Calculated properties

ε-FeSi
functional: r2SCAN+D4
unit cell dimension a: 4.391 angstrom
expt.: a = 4.489 Å (B20, 298 K)

EuCd2P2 [P-3m1]
functional: revPBE+D3
unit cell dimension a: 4.274 angstrom
lattice parameter c: 6.899 angstrom
expt.: a = 4.325, c = 7.177 Å (trigonal CaAl2Si2-type, 298 K, XRD)